DFT results

Task: estimate the PBEsol+D3(BJ) result for C5N4 (R3c).
Answer: calculated bandgap energy 5.54 eV

Task: estimate the PBEsol result for GaCuMn₂ (P4/mmm).
Answer: calculated density 8.154 g/cm3, mean nearest-neighbour distance 2.585 angstrom, unit cell dimension a 3.706 angstrom, c-axis length 3.605 angstrom and average distance from the Cu site to its 12 nearest neighbors 2.597 angstrom

Task: estimate the MACE-MPA-0 (machine-learned potential) result for ZnAgSc₂ (Pmma) ((001) biaxial strain, ε = +1.5%).
Answer: strain energy per atom 3.733 meV atom⁻¹ and average of the two in-plane principal stresses (tension taken as positive) 1.976 GPa

Q: What does HSE06 give for AgAlSe2O8 (C2/m)?
A: The calculated bandgap energy is 3.88 eV.

Q: What does PET-OMat-S (machine-learned potential) give for BiZrMg (P4/nmm)?
A: The E_f is -0.32 eV atom⁻¹.

Task: estimate the HSE03 result for TaTi₂C (P6₃/mmc).
Answer: calculated bandgap energy 0.00 eV

Q: What does MACE-MPA-0 (machine-learned potential) give for InAgTe₂ (Amm2)?
A: The volume is 35.2 Å3/atom.
As measured, InAgTe2 (I-42d) has a volume of 33.02 Å³/atom (diffraction).

Task: estimate the HSE06 result for InCs₂Cl₅ (P4/mmm) (under uniaxial strain of -1% in the [100] direction).
Answer: calculated minimum direct band gap 4.388 eV, strain energy per atom 0.196 meV atom⁻¹ and uniaxial stress (tension positive) -0.174 GPa

Task: estimate the r2SCAN result for Al₂Pu (Fd3̄m) (remark: not the ground state).
Answer: E_f -0.52 eV atom⁻¹
Measurements on it find a formation enthalpy of -141.9 kJ/mol.

Task: estimate the r2SCAN result for Sr2Pt4SnGeSi2 (P-4m2) (at 8 GPa).
Answer: unit cell dimension a 4.289 angstrom, c-axis length 10.13 angstrom, calculated density 10.73 g/cm3, mean nearest-neighbour distance 2.599 angstrom, minimum first-shell distance around Si 2.348 angstrom and maximum distance from Si to its first-shell neighbors 2.452 angstrom

Q: What does EAM (force field) give for FeCoNi5 (R3m)?
A: The min. optical phonon freq. at Γ (imag. as negative) is 57.90 cm^-1.

Q: What does PET-OMat-S (machine-learned potential) give for Ta₂HfSe₄ (C2/m)?
A: The volume is 20.6 Å3/atom.